Simulation summary

Calculations on orthorhombic lanthanum tantalate (+2% uniaxial strain along [010]) with rev-vdW-DF2 yield a cell volume per atom of 13.8 Å³ per atom. In experiments on unstrained LaTaO4 (Cmc21), the volume is 13.70 Å³/atom (diffraction). With TM, we obtain for BaSn2Te3 [P-3m1, trigonal] a formation energy from the elements of -0.77 eV per atom. Calculations on MgPd2Cd3 [P6/mmm] with HSEsol yield a density of states within about 0.2 eV of the Fermi energy of 0.375 states/eV per atom, a polycrystalline shear modulus in the Voigt-Reuss-Hill approximation of 28.28 GPa, an aggregate Young's modulus Y (VRH) of 76.67 GPa, a stiffness matrix element C11 of 104.5 GPa, a stiffness matrix element C12 of 69.41 GPa and a stiffness matrix element C13 of 71.75 GPa. Calculations on LiMgLaPd2 [F222, orthorhombic] with r2SCAN+SOC yield a density of states within about 0.4 eV of the Fermi energy of 0.435 states/eV per atom and an alloy formation enthalpy from the I4/mmm parent compounds Mg2LaPd2 and Li2LaPd2 of -15.68 meV/atom. With GGA-PBEsol, we obtain for TaPdZn2 [P4/mmm] an electron-phonon resistivity at 300 K of 14.6 micro-ohm cm. With Stillinger-Weber (force field), we obtain for Cd4SSe2Te [P-4m2, tetragonal] (remark: without LO-TO splitting) a highest phonon wavenumber at q = 0 (without LO–TO splitting) of 364 cm^-1. With r²SCAN, we obtain for Ge3Pb2C3 [Fmm2, orthorhombic] a lowest zone-centre optic mode frequency (negative when imaginary) of 78.46 cm^-1. Calculations on NaCu3TiS4 [P-43m, cubic] with PBEsol+DMFT yield a maximum dynamically screened moment of a d shell in the paramagnetic state of 0.038 μ_B and a max. instantaneous d moment of 1.527 μ_B. Calculations on ordered Cd0.625Hg0.375S [P3m1, trigonal] (-1% biaxial strain in the (0001) plane) with PET-MAD-S 1.6+D3(BJ) (machine-learned potential) yield a lowest zone-centre optic mode frequency (negative when imaginary) of 14.10 cm^-1. Calculations on TlInH2S2 [P-1, triclinic] with LDA yield a cell volume per atom of 20.8 Å³ per atom. With GGA-PBEsol, we obtain for YAu5 [P-62m, hexagonal] a lowest zone-centre optic mode frequency (negative when imaginary) of 45.89 cm^-1, an ab-plane electron-phonon resistivity at room temperature of 31.07 micro-ohm cm, a ρc (phonon-limited, 300 K) of 18.64 micro-ohm cm, a total EPC strength λ of 0.630 and a mean free path le of conduction electrons at room temperature of 5.684 nm. With HSE06, we obtain for SrEuPt2Ge6 [Amm2, orthorhombic] a net spin moment of 0.70 μ_B/atom. With r²SCAN, we obtain for ordered In0.5Al0.5P [P3m1, trigonal] (remark: without LO-TO splitting) a highest phonon wavenumber at q = 0 (without LO–TO splitting) of 417 cm^-1. With r2SCAN+SOC, we obtain for Nb2GaP [R-3m, rhombohedral] (on the lattice of Zr2GaP) a density of states within about 0.2 eV of the Fermi energy of 0.668 states/eV per atom and a Fermi-surface average of vF of 3.716 10⁵ m/s. With HSE06, we obtain for Ag4Sn2S2Te3Se [P1, triclinic] (remark: doubtful: it includes the strain energy of another functional's geometry) an alloy formation enthalpy from the Cmc21 parent compounds Ag2SnSSe2 and Ag2SnSTe2 of 2.117 meV/atom. With PET-OMAD-S (machine-learned potential), we obtain for Cu3Sc3SiSe8 [P-4, tetragonal] (remark: without LO-TO splitting) a highest phonon wavenumber at q = 0 (without LO–TO splitting) of 404 cm^-1. Calculations on ScZrN [P-6m2, hexagonal] with PET-OMAD-S (machine-learned potential) yield a formation energy from the elements of -1.40 eV per atom. Calculations on Ta2TiWSi4 [Pmm2] with optB86b-vdW yield a cell volume per atom of 15.4 Å³ per atom. Calculations on K2GaScO4 [P2/m, monoclinic] with MACE-MPA-0 (machine-learned potential) (remark: without LO-TO splitting) yield a highest phonon wavenumber at q = 0 (without LO–TO splitting) of 533 cm^-1. Calculations on infinite-layer SrCuO2 [P4/mmm, tetragonal] (+2.25% shear strain between [110] and [001]) with HSE06 yield a calculated VBM–CBM gap of 0.00 eV. In experiments on unstrained SrCuO2 (phase not stated), the optical gap is 1.8 eV (charge-transfer gap). With GGA-PBEsol, we obtain for CaPbN2 [I-42d, tetragonal] a calculated VBM–CBM gap of 0.51 eV. With HSE06, we obtain for Bi2Sb2STe5 [R3m, rhombohedral] a conduction-band effective mass of 0.20 m_e. Calculations on KAgCaSeS [P-1] with GGA-PBEsol yield a directional harmonic mean hole mass ⟨1/mh*⟩⁻¹ of 2.015 m_e, a polycrystalline shear modulus in the Voigt-Reuss-Hill approximation of 8.60 GPa, an aggregate Young's modulus Y (VRH) of 22.22 GPa, a Poisson's ratio νH in the Hill approximation of 0.291 and a polycrystalline longitudinal sound velocity of 2.942 km s⁻¹. Calculations on SnPo [F-43m, cubic] with OFR2 yield a formation energy from the elements of 0.17 eV per atom. With PET-OMat-S (machine-learned potential), we obtain for TiCoCuIn [F-43m, cubic] a cell volume per atom of 14.6 Å³ per atom. With GGA-PBEsol, we obtain for CdGeBi2 [I-42d, tetragonal] a density of states within about 0.2 eV of the Fermi energy of 0.133 states/eV per atom. Calculations on LaY3Ag4Te8 [P1, triclinic] with HSE06 yield a mean La–neighbor distance (9 nearest neighbors) of 3.374 angstrom. With GGA-PBEsol, we obtain for Ag2CuRu [I-4m2, tetragonal] a lowest zone-centre optic mode frequency (negative when imaginary) of 132.9 cm^-1. With GGA-PBEsol, we obtain for Hf2WAl3 [R-3m, rhombohedral] (+3% uniaxial strain along [0001], other dimensions held) (remark: without LO-TO splitting) a highest phonon wavenumber at q = 0 (without LO–TO splitting) of 485 cm^-1. Calculations on Ta2VC [P63/mmc] with r²SCAN (remark: without LO-TO splitting) yield a highest phonon wavenumber at q = 0 (without LO–TO splitting) of 656 cm^-1. Calculations on Zr4RuAlN2 [P-6m2, hexagonal] with LDA yield a density of states within about 0.2 eV of the Fermi energy of 0.502 states/eV per atom. With r2SCAN+rVV10+SOC, we obtain for K2PbSnCl6 [R3, rhombohedral] a calculated direct gap Eg,dir of 2.683 eV.